Computed values

Fe3Cu2Co2 (C2/m, #12)
functional: LDA
N(E) within ~0.2 eV of E_F: 0.914 states/eV per atom
spin polarization around the Fermi energy: -42.48 %
largest local spin magnetic moment μ_spin: 2.442 μ_B

PbSnS3 (Cmcm, #63)
functional: PBEsol
calculated E_gap: 0.77 eV
observed: PbSnS3 (orthorhombic, Pnma): band gap = 1.05 eV

Rh2CoSe6 (C2/m, #12)
functional: HSE06
N(E) within ~0.2 eV of E_F: 0.172 states/eV per atom

Sr3Bi2Te6 (R-3m)
functional: LDA
electron effective mass: 0.17 m_e

C7H8Se (P2_1, #4), at p = 1 GPa
functional: HSE06+D3(BJ)
mean atomic volume: 9.7 Å^3/atom

TaNbVWTe8 (Cm, #8)
functional: LDA
N(E) within ~0.4 eV of E_F: 0.618 states/eV per atom
spin polarization around the Fermi energy: -3.64 %
largest local spin magnetic moment μ_spin: 1.053 μ_B

LaPtAu2 (C2/c, #15), under uniaxial strain of +0.8% in the [100] direction
functional: PBEsol
mean atomic volume: 21.1 Å^3/atom

selenium (Se) (C2/c, #15)
functional: M05
calculated E_gap: 2.89 eV
observed: Se (gray, helical chains, P3121): band gap = 1.84 eV

B5N4P (I-4m2, #119)
functional: MACE-MPA-0 (machine-learned potential)
remark: doubtful: it relaxed to a cell whose proportions differ from the given one's by over 8%
lowest zone-center optical phonon frequency (negative if imaginary): 238.5 cm^-1

ordered In0.8Ga0.2P0.8As0.2 (R3m, #160)
functional: PET-MAD-S 1.6 (machine-learned potential)
enthalpy of formation: -0.37 eV per atom

RuW3Ni2Co2Al8 (Fmmm)
functional: r2SCAN+rVV10
enthalpy of formation: -0.28 eV per atom

Y2ZnIn (Amm2, #38)
functional: LDA
remark: doubtful: it includes the strain energy of another functional's geometry
relative total energy (P4/mmm phase taken as zero): 68.78 meV/atom

Ga6As3P2Sb (Cm, #8)
functional: r2SCAN
strong-absorption edge at α = 10 × 10⁴ cm⁻¹: 1.710 eV
optical reflectance for 589 nm light: 42.06 %
index of refraction at 589 nm: 4.378
k at 589 nm: 1.141
index of refraction at 193 nm: 1.216
k at 193 nm: 2.591

MnFe2Ni (P4/mmm, #123)
functional: AM05
remark: doubtful: it includes the strain energy of another functional's geometry
enthalpy of formation: -0.01 eV per atom

V2PtNi3 (P4/mmm, #123)
functional: PBEsol
volumetric mass density: 10.93 g/cc
mean nearest-neighbor separation: 2.534 Å
a-axis length: 2.565 Å
lattice parameter c: 10.93 Å
avg. NN distance at the Pt site (12 neighbors): 2.617 Å

BaInAlF6 (P312)
functional: HSE06
calculated minimum direct band gap: 5.107 eV

LuNbN2 (P6_3/mmc, #194)
functional: r2SCAN
mean atomic volume: 11.7 Å^3/atom

Au3PSSe3 (Cm, #8)
functional: MN15
remark: doubtful
calculated E_gap: 2.85 eV

AsOF (P2_1, #4), (010)-plane biaxial strain: +1%, cell clamped out of plane
functional: HSE12
calculated E_gap: 5.49 eV

Ga2Te5 (I4/m), +3% uniaxial strain along [100]
functional: HSE06
calculated minimum direct band gap: 1.780 eV
observed: Ga2Te5 (I4/m): smallest direct gap = 1.36 eV (film, optical absorption corrected for scattering)

Ca2CuGe2 (C2/m)
functional: PET-OMat-S (machine-learned potential)
mean atomic volume: 21.6 Å^3/atom

IrTeBr (Pmmn)
functional: LDA
remark: doubtful: it includes the strain energy of another functional's geometry
enthalpy of formation: -0.38 eV per atom

NbRuFeIn (F-43m, #216)
functional: r2SCAN
mean atomic volume: 15.1 Å^3/atom

B2 strontium sulfide
functional: rSCAN
electron effective mass: 0.37 m_e